Simulation summary

DFT (PBEsol) predicts that Au4N3Cl3 (C2) (+3% uniaxial strain along [010]) has a longest Cl–X distance (X = first-shell neighbor) of 2.497 Å.

HSE06@PBE predicts that Se₁₁Te (No. 5) (+2.4% biaxial strain parallel to (001), zero out-of-plane strain) has a calculated bandgap energy of 0.99 eV.

MS2 predicts that FeSe (No. 216) (remark: not the ground state) has a magnetization M of 1.56 μB/atom.

DFT (PBE) predicts that HgMnS₂ (No. 156) (constrained to the CdHgS₂ lattice) has a highest spin moment of any atom of 4.236 Bohr magnetons.

DFT (PBEsol) predicts that Si has an atomic volume of 20.3 Å^3/atom. As measured, Si (Fd-3m) has a volume of 20.02 Å³/atom (diffraction).

BLYP predicts that an atomically thin sheet of ordered In₀.₇₅Ga₀.₂₅Te has an IP of 5.07 eV.

DFT-LDA gives beta-BiI (+1.5% strain along [100], no Poisson relaxation) a calculated smallest valence-to-conduction band gap at the same k-point of 0.692 eV. In experiments on BiI (C2/m), the band gap is 0.12 eV (at 316 K, by angle-resolved photoemission, on a single crystal).

DFT (PBE) predicts that BeCd₂SSe₂ (No. 44) has an a of 3.968 Å, a cell length b of 12.27 Å, a c lattice constant of 5.848 Å, a mass density of 4.943 g/cm^3 and a mean nearest-neighbour distance of 2.350 Å.

PET-MAD-S 1.6 (machine-learned potential) gives rock-salt BaO a Voigt–Reuss–Hill shear modulus of 40.95 GPa, an E_VRH of 103.7 GPa, a C11 of 130.8 GPa, a C12 of 45.07 GPa, a C44 of 39.72 GPa and a Poisson's ratio (Voigt–Reuss–Hill average) of 0.266. As measured, it has a shear modulus of 35.4 GPa, a C11 of 122 GPa (cubic, single crystal, 298 K), a C12 of 50 GPa (experimental value quoted from Madelung's handbook), a C44 of 34 GPa (single crystal, single-crystal ultrasonics) and a Poisson's ratio of 0.256 (rock salt, single crystal, 298 K, Hill average from single-crystal constants, ultrasonic pulse).

PET-OMAD-S (machine-learned potential) predicts that GeN₂Zr (No. 187) has a wavenumber of the lowest-lying optical phonon at the Brillouin zone centre (negative if imaginary) of -127.4 cm⁻¹.

DFT (PBE) gives ordered Ta₀.₅Nb₂.₅CN₂ (No. 12) ((010) plane strained biaxially by +1.6%) a density of states within about 0.4 eV of the Fermi energy of 0.390 states/eV per atom, an E_strain of 9.158 meV/atom and a mean in-plane normal stress in the tension-positive convention of 8.190 GPa.

DFT (PBE) predicts that Ba₂O₆SnTi (No. 123) (external pressure of 6 GPa) has an atomic volume of 13.3 Å^3/atom.